First-principles data

When trigonal RbNa5As2 [P-3m1, No. 164] is calculated with HSE, the calculated smallest direct band-gap energy Eg,dir is 0.31 eV.
We ran r²SCAN+rVV10 on hexagonal CoCN2 [P6_3/mmc, No. 194] and found that its heat of formation is 0.07 eV per atom.
When rhombohedral Rb2TiSb2S6 [R-3, No. 148] is calculated with r²SCAN+rVV10, the heat of formation is -1.03 eV per atom.
We ran r²SCAN on tetragonal Sr2NiIrO6 [I4/m, No. 87] and found that its maximum on-site magnetic moment is 1.65 μB, its saturation magnetic polarisation Js is 0.00 T and its ferromagnetic stabilization energy relative to the lowest competing magnetic order is -16 meV per magnetic atom.
We ran r²SCAN on cubic Ba4Fe3TiO12 [Im-3, No. 204] and found that its maximum on-site magnetic moment is 3.05 μB, its saturation magnetic polarisation Js is 0.56 T and its ferromagnetic stabilization energy relative to the lowest competing magnetic order is 10.4 meV per magnetic atom.
When KCrTe [P4/nmm] is calculated with r²SCAN+rVV10, the volumetric mass density is 4.20 g cm⁻³, the E_hull (compound itself excluded from the hull) is 141 meV per atom and the E_coh per atom is 3.01 eV per atom.
We ran GGA-PBE on orthorhombic NaBaGdTe3 [Cmcm, No. 63] and found that its maximum on-site magnetic moment is 6.91 μB, its saturation magnetic polarisation Js is 0.00 T and its ferromagnetic stabilization energy relative to the lowest competing magnetic order is -3 meV per magnetic atom.
We ran r²SCAN on monoclinic Mg3V2O5 [C2/m, No. 12] and found that its E_hull (compound itself excluded from the hull) is 13 meV per atom.
When ScUO4 [C2/c] is calculated with r²SCAN (remark: the magnetic order is undecided), the maximum on-site magnetic moment is 0.87 μB, the saturation magnetic polarisation Js is 0.16 T and the ferromagnetic stabilization energy relative to the lowest competing magnetic order is 0.0 meV per magnetic atom.
When hexagonal NaBaBi [P-62m, No. 189] is calculated with HSE, the net magnetic moment μ is 0.00 μB per atom.
We ran r²SCAN on triclinic K3Hg2Sc3O8 [P-1, No. 2] and found that its net magnetic moment μ is 0.00 μB per atom.
When NaAsS2 [P21/c] is calculated with r²SCAN, the volumetric mass density is 2.84 g cm⁻³, the E_hull (compound itself excluded from the hull) is -40 meV per atom and the E_coh per atom is 3.18 eV per atom. Measurements on it find a density of 2.86 g/cm³ (monoclinic, directly measured density).
We ran r²SCAN+U on orthorhombic TlFeI3 [Pnma, No. 62] and found that its cell volume per atom is 35.2 Å^3/atom. In experiments on it, the volume is 33.77 Å³/atom (diffraction).
When K2FeSbSe4 [C2/m] is calculated with r²SCAN+rVV10, the volumetric mass density is 3.68 g cm⁻³, the E_hull (compound itself excluded from the hull) is 86 meV per atom and the E_coh per atom is 3.32 eV per atom.
When cubic TaMnSb [F-43m, No. 216] is calculated with r²SCAN, the volumetric mass density is 10.79 g cm⁻³, the E_hull (compound itself excluded from the hull) is 156 meV per atom, the E_coh per atom is 4.62 eV per atom and the Fermi-level density of states is 0.31 per eV per atom.
We ran r²SCAN on tetragonal Mn3CN [I4mm, No. 107] and found that its volumetric mass density is 6.17 g cm⁻³, its E_coh per atom is 4.69 eV per atom and its Fermi-level density of states is 0.24 per eV per atom.